PET-MAD-S 1.6 (machine-learned potential) predicts that gamma′-Co<sub>3</sub>Ta ((111) plane strained biaxially by +2.4%, remaining dimensions unchanged) has an energy relative to the unstrained cell of 23.59 meV/atom and a mean in-plane stress, positive in tension of 12.76 GPa.

DFT-PBEsol gives hexagonal NiNbAs (P-62m, #189) (lattice parameters set to MoNiAs values) a resistivity from phonons at 300 K (in the basal plane) of 53.31 μΩ cm, a resistivity from phonons at 300 K (along c) of 38.94 μΩ cm, an electron-phonon coupling constant λ of 0.374 and an electrons' mean free path at 300 K of 4.344 nm.

PBEsol+D3(BJ) gives Zn₄SSeTe₂ (P3m1, trigonal) a formation energy of -0.39 eV/atom.

DFT-HSE06 gives orthorhombic SnZn<sub>2</sub>O<sub>4</sub> (Cmmm, #65) a calculated smallest direct gap of 2.591 eV.

DFT (LDA) predicts that tetragonal Sn<sub>2</sub>Ag (I4/mcm, #140) has a volume of 22.3 Å³/atom.

MACE-MPA-0+D3(BJ) (machine-learned potential) gives orthorhombic SbInO<sub>3</sub> (Pna2<sub>1</sub>, #33) a volume of 13.9 Å³/atom.

PET-OMAD-S (machine-learned potential) gives Ag3Au (P63/mmc) a formation energy of -0.03 eV/atom.

DFT-HSE06 gives Pt2Si (P-62m) a formation energy of -0.81 eV/atom. Experimentally, Pt2Si (I4/mmm) has a formation enthalpy of -0.64 eV/atom (298.15 K, calorimetry).

DFT-PBEsol gives wurtzite GaAs (-1% isotropic strain within the (11-20) plane) (remark: doubtful: two programs disagree under PBEsol) a mean lattice thermal conductivity at 300 K of 33.34 W/(m K), a lattice thermal conductivity along the c axis at 300 K of 33.85 W/(m K) and a mean lattice thermal conductivity at 300 K with a single isotope of each element of 33.92 W/(m K). In the lab, unstrained GaAs (F-43m) shows a thermal conductivity of 46 W/(m K) (typical value).

DFT-r2SCAN gives orthorhombic MgSiN2 (Pna21) (+2.25% biaxial strain in the (100) plane) a static dielectric constant of 8.8. When unstrained MgSiN2 (Pna21) is measured, the static permittivity is 10 (powder).

r²SCAN+rVV10+SOC predicts that CsRbCu4V2S8 (Pm) has a volume of 22.8 Å³/atom.

DFT (LDA) predicts that rhombohedral Al<sub>9</sub>Y<sub>2</sub>Ca (R-3m, #166) has a formation energy of -0.36 eV/atom.

DFT (LDA) gives GaCu3 (Pm-3m) a density of states within about 0.2 eV of the Fermi level of 0.280 states/eV per atom and a mean Fermi velocity of 11.12 10⁵ m/s.

DFT (LDA) predicts that Fe3O4 (Fd-3m) (at 5 GPa) has a magnetic moment of 0.86 μB/atom. Experimentally, Fe3O4 (inverse spinel, Fd-3m) at ambient pressure has a saturation moment per atom of 0.586 μB (low temperature).

rMS-RPBEl gives hexagonal Al<sub>2</sub>CoSi (P6<sub>3</sub>/mmc, #194) a volume of 13.4 Å³/atom.

MS2 predicts that cubic InScLiCa (F-43m, #216) (lattice parameters set to CaMgScIn values) has a density of states within about 0.2 eV of the Fermi level of 0.678 states/eV per atom and a mean Fermi velocity of 3.344 10⁵ m/s.

MS0 gives orthorhombic InRh<sub>3</sub>Mg<sub>2</sub> (Cmmm, #65) (-2.25% [100] uniaxial strain) a density of states within about 0.2 eV of the Fermi level of 0.352 states/eV per atom, an energy relative to the unstrained cell of 5.518 meV/atom and a uniaxial stress, positive in tension of -4.990 GPa.

DFT-r2SCAN gives tetragonal AlPtRuTi (P4mm, #99) an elastic Debye temperature of 400.4 K.

DFT-HSE06 predicts that hexagonal Ga<sub>6</sub>Zr<sub>2</sub>Sc (P6/mmm, #191) has a density of states within about 0.2 eV of the Fermi level of 0.285 states/eV per atom.

rVV10 predicts that trigonal Al<sub>2</sub>Cd<sub>2</sub>Se<sub>3</sub>Te<sub>2</sub> (P-3m1, #164) (remark: doubtful: two programs disagree under rVV10) has a hole mass (harmonic mean over directions) of 0.675 m_e.

DFT (LDA) predicts that tetragonal In<sub>3</sub>HfZr<sub>2</sub> (P4/mmm, #123) has a formation energy of -0.39 eV/atom.

GLLB-SC predicts that trigonal PtSn<sub>2</sub>Se<sub>6</sub> (P-31m, #162) has a hole mass (harmonic mean over directions) of 0.397 m_e.

HSE06+D3(BJ) predicts that monoclinic Sn<sub>2</sub>ZrS<sub>4</sub>Se<sub>2</sub> (Cm, #8) has a lowest optical phonon at the zone centre (negative if imaginary) of 41.01 cm⁻¹.

DD-RSH-CAM gives monoclinic K<sub>4</sub>H<sub>2</sub>ClBr (P2/m, #10) (-3% isotropic strain within the (001) plane) a calculated smallest direct gap of 6.742 eV.

HSE06+D3(BJ) predicts that TiPt2S2Se4 (P3m1) (at 1 GPa) has a density of states within about 0.2 eV of the Fermi level of 0.130 states/eV per atom.

DFT-PBEsol predicts that LuMoO4Cl (P-1) has a formation energy of -2.51 eV/atom.

DFT-r2SCAN gives triclinic GaAlNP (P1, #1) (ε = +2.25% along [100], all other strain components zero) an energy relative to the unstrained cell of 4.783 meV/atom and a uniaxial stress, positive in tension of 4.423 GPa.

evGW0@r²SCAN gives rhombohedral Y<sub>4</sub>Ba<sub>3</sub>O<sub>9</sub> (R-3, #148) a calculated smallest direct gap of 4.990 eV. When Y4Ba3O9 (R3) is measured, the band gap is 5.59 eV (powder, diffuse reflectance).

DFT-PBEsol predicts that tetragonal Cu<sub>4</sub>Cd<sub>4</sub>As<sub>3</sub>P (I4mm, #107) (remark: without LO-TO splitting) has a highest zone-center phonon of 282 cm-1.

DFT-PBEsol gives orthorhombic CsNO<sub>3</sub> (Pmmn, #59) (+2% isotropic strain within the (100) plane) (remark: without LO-TO splitting) a highest zone-center phonon of 1389 cm-1.

DFT-r2SCAN gives trigonal Mn<sub>3</sub>Mg<sub>3</sub>Se<sub>4</sub>Te<sub>2</sub> (P3m1, #156) (lattice parameters set to Mg<sub>3</sub>Zn<sub>3</sub>Se<sub>4</sub>Te<sub>2</sub> values) (remark: without LO-TO splitting) a highest zone-center phonon of 326 cm-1.

DFT-r2SCAN gives trigonal Zn<sub>4</sub>HgCdTe<sub>6</sub> (P3m1, #156) a formation energy of -0.48 eV/atom.